Computed values

Zn2K6O5 (space group C2/m, #12) by r2SCAN meta-GGA → net spin moment 0.00 μ_B/atom
NaC6 (space group R-3m) by r²SCAN+rVV10 → mean atomic volume 10.2 Å³/atom
Bi in a dilute Ag–Bi alloy at 370 °C and +0.4 GPa by VASP (PBE) (remark: positive pressure is hydrostatic tension) → vacancy-impurity binding energy E_B 0.277 eV, impurity relaxation volume 13.3 Å³, attempt rate 1.73 THz, log₁₀ solute diffusivity (cm²/s) -11.05
Zr2Te2IBr (space group Pmn21) by r²SCAN+rVV10 → net spin moment 0.00 μ_B/atom
Cu2PbGeS4 (space group P3121, #152) by r²SCAN+rVV10 → hole effective mass in the heaviest direction 8.10 m0, vertical energy spacing from the valence band edge to the next band below 0.10 eV, minimum energy separation to the next conduction band for states near the CBM 0.00 eV, minimum energy spacing between the highest and second-highest valence bands near the band edge 0.00 eV, energy separation between the CBM and the opposite-spin conduction band edge 0.00 eV, energy separation between the VBM and the opposite-spin valence band edge 0.00 eV
MoCrO6 (space group C2, #5) by r²SCAN+rVV10 → formation energy from the elements -1.81 eV/atom
iridium diboride(11-1) surface (space group C2/m, #12) by r²SCAN+rVV10 → WF 5.02 eV
InBaGeH(10-11) surface (space group R-3m, #166) by r²SCAN+rVV10 → surface energy γ 0.61 J m-2
Na3TlI4 (space group Cmcm) by HSE06 hybrid DFT → calculated E_gap 2.79 eV
K3SbI (space group C2/m, #12) by HSE06 hybrid DFT → calculated E_gap 0.67 eV
spinel Rh2MgO4 (space group Fd-3m, #227) by r2SCAN meta-GGA → theoretical density 6.26 g/cm³, energy above the convex hull of competing phases -8 meV atom⁻¹, E_coh 4.92 eV/atom
ordered YOI0.5Cl0.5 (space group R3m, #160) by r2SCAN meta-GGA → calculated direct band gap 2.94 eV
CaCu2 (space group Imma), (011) surface by DFT (PBE) → WF 2.72 eV
CaKH3 (space group Pm-3m, #221) by r2SCAN meta-GGA → hydrogenic donor binding energy 50.06 meV, donor Bohr radius 8.5 Å, ε_static (point-charge screening) 17.4
GaAs with 1.3×10¹⁴ cm⁻³ Ge at +0.315% strain by effective-mass theory with HSE06 parameters and dopant level (remark: the next with an even envelope) → energy separation to the next level 13.7 meV
AlNi2Tb2 (space group Immm, #71) by r2SCAN meta-GGA → formation energy from the elements -0.54 eV/atom
CdSc2S4 (space group Fd-3m) by r2SCAN meta-GGA → mean atomic volume 22.3 Å³/atom
RuTb2Ge2 (space group C2/m, #12) by r2SCAN meta-GGA → theoretical density 9.04 g/cm³, energy above the convex hull of competing phases -2 meV atom⁻¹, DOS at the Fermi level 0.53 per eV per atom
TiSr4Te2O12 (space group P4/m, #83) by r2SCAN meta-GGA → formation energy from the elements -2.47 eV/atom
Sn2InPtAc (space group Imm2, #44) by r2SCAN meta-GGA → mean atomic volume 26.3 Å³/atom
RbI2 (space group P4/mmm, #123) by r²SCAN+rVV10 → formation energy from the elements -1.12 eV/atom
GaCu7 (space group Fm-3m, #225) by r2SCAN meta-GGA → mean atomic volume 11.8 Å³/atom
marcasite-type FeP2 (space group Pnnm), (101) surface by RPBE → RPBE ΔE_ads(*H) -0.25 eV
Mg7Sr6H26 (space group C2/m, #12) by r²SCAN+U ΔSCF, scaled to measurement → estimated energy of the first 4f–5d absorption band of Eu²⁺ 2.39 eV
double perovskite TaScBa2O6(110) surface (space group Fm-3m, #225) by r2SCAN meta-GGA → surface energy γ 1.48 J m-2
lithium metaplumbate (space group C2/c, #15) by r²SCAN+rVV10 → mean atomic volume 10.5 Å³/atom
GaCoLa2O6 (space group R-3, #148) by r²SCAN+U → net spin moment 0.00 μ_B/atom
trisodium orthoborate (space group P63/m, #176) by r2SCAN meta-GGA → calculated E_gap 3.30 eV
CaKPO4 (space group P3m1, #156) by a hybrid's calculation of manganese's light (HSE06 ΔSCF on r²SCAN+U's structure, scaled to measurement) → Mn²⁺ photoluminescence (PL) energy 2.19 eV
malanite (Pt2CuS4), (111) surface plane by r2SCAN meta-GGA → WF 4.96 eV
Be2KF5 (space group P321, #150) by r²SCAN+U, at the ground state's structure → predicted position of the Eu(II) 5d state below the host CB edge 1.31 eV
Pt3Li2Cs (space group P6/mmm, #191) by DFT (PBE) → mean atomic volume 19.2 Å³/atom